First-principles data

[Tersoff (force field)] trigonal GeSi₃ (P3m1), -0.8% (0001) biaxial strain: strain-induced change in total energy = 1.733 meV per atom, mean biaxial stress (tension positive) = -1.698 GPa
[PET-OMAD-S (machine-learned potential)] cubic BeTe (F4̄3m) (remark: without LO-TO splitting): maximum zone-center phonon frequency (no LO-TO splitting) = 468 1/cm [observed: BeTe (F-43m): highest zone-centre phonon = 461 cm⁻¹ (film, Raman scattering)]
[PBEsol] cubic AlB₃N₄ (P4̄3m): κ_l,avg (300 K) = 138.9 W/m·K, Tr(κ_L)/3 at room temperature with zero isotopic mass variance = 146.6 W/m·K
[LDA] hexagonal SiGe (P6̄m2): volume = 20.6 A^3/atom
[GW (G0W0 from PBEsol)] wurtzite GeC (P6₃mc), pressurized to 3 GPa: calculated E_g = 3.16 eV
[PBE] ZnO: volume = 12.3 A^3/atom [observed: volume = 11.90 Å³/atom (298 K, diffraction)]
[PBEsol] tetragonal TiMoC (I4̄m2): calculated density = 6.827 g/cc, ⟨d_NN⟩ = 2.032 angstrom, lattice constant a = 4.226 angstrom, lattice parameter c = 8.488 angstrom, ⟨d_NN⟩ (Ti site, 3-fold coordination) = 2.101 angstrom
[PET-OMAD-S (machine-learned potential)] orthorhombic NaMg₂ (Cmcm): ΔE_f = 0.08 eV/atom
[PBE+D3(BJ)] rhombohedral ZnSiN₂ (R3m), +0.75% (0001) biaxial strain: volume = 10.6 A^3/atom
[PBEsol] trigonal PtCuAl₃ (P3m1): lowest zone-center optical phonon frequency (negative if imaginary) = 115.4 1/cm, phonon contribution to the basal-plane electrical resistivity at room temperature = 7.991 uOhm cm, c-axis resistivity due to electron-phonon scattering at room temperature = 10.33 uOhm cm, electron-phonon coupling constant λ = 0.216, electron mean free path λ (300 K) = 19.88 nm
[r²SCAN] trigonal NiRhAl (P3m1): density of states within about 0.2 eV of the Fermi energy = 0.537 states/eV per atom, Fermi-surface average of v_F = 4.842 10⁵ m/s, G_VRH = 88.35 GPa, E_VRH = 230.3 GPa, elastic tensor component C11 = 335.8 GPa, elastic tensor component C12 = 121.8 GPa
[PET-OMAD-S (machine-learned potential)] tetragonal CaC₂ (I4/mmm), +0.8% (100) biaxial strain (remark: without LO-TO splitting): maximum zone-center phonon frequency (no LO-TO splitting) = 1849 1/cm [observed: unstrained CaC2 (I4/mmm): highest zone-centre phonon = 1860 cm⁻¹ (powder)]
[PBEsol] cubic Al₃Cu (Pm3̄m) (remark: doubtful): mixing enthalpy (reference states: Cu and Al, both in space group Fm3̄m) = -34.60 meV per atom
[LDA] tetragonal K₂PdBr₄ (P4/mmm), uniaxially strained by +2% along [001]: calculated E_g = 0.91 eV [observed: unstrained K2PdBr4 (P4/mmm): optical gap = 1.82 eV (single crystal, 8 K, optical absorption)]
[HSE06@PBE] K2MgF4 (I4/mmm): calculated E_g = 8.88 eV
[HSE06] rhombohedral GaBAs₂ (R3m), uniaxially strained by +1.5% along [0001]: calculated E_g = 0.83 eV
[spline MEAM (force field)] hcp Ti, (0001) in-plane biaxial strain of -3.6%, no out-of-plane cell relaxation: strain-induced change in total energy = 45.45 meV per atom, mean biaxial stress (tension positive) = -12.95 GPa
[LAK] rhombohedral ScAlN₂ (R3m), uniaxially strained by +0.8% along [11̄00] (remark: doubtful): orientationally averaged effective hole mass (harmonic average) = 2.252 m₀
[optB88-vdW] AlN, pressurized to 4.5 GPa: volume = 10.5 A^3/atom [observed: AlN (P63mc) at ambient pressure: volume = 10.43 Å³/atom (diffraction)]
[PBEsol] orthorhombic K₂AuP (Cmcm): G_VRH = 11.56 GPa, E_VRH = 30.05 GPa, ν_H = 0.300, longitudinal wave velocity of the polycrystalline aggregate = 2.949 km s⁻¹, polycrystalline transverse sound velocity = 1.576 km s⁻¹
[r²SCAN] cubic TiWTaAl (F4̄3m) (remark: without LO-TO splitting): maximum zone-center phonon frequency (no LO-TO splitting) = 325 1/cm
[PET-OMat-S (machine-learned potential)] TiTa2C3 (P-3m1): ΔE_f = -0.76 eV/atom
[PBEsol] α-CuInSe₂: volume = 24.1 A^3/atom [observed: volume = 24.29 Å³/atom (diffraction)]
[PBEsol] Ag (Fm-3m): density of states within about 0.2 eV of the Fermi energy = 0.263 states/eV per atom, Fermi-surface average of v_F = 14.21 10⁵ m/s, G_VRH = 34.89 GPa, E_VRH = 95.31 GPa, elastic tensor component C11 = 143.2 GPa, elastic tensor component C12 = 106.2 GPa [observed: shear modulus = 27 GPa, Young's modulus = 82.7 GPa (fcc), C11 = 122 GPa (cubic, single crystal, 298 K, adiabatic), C12 = 93 GPa (single crystal, 300 K)]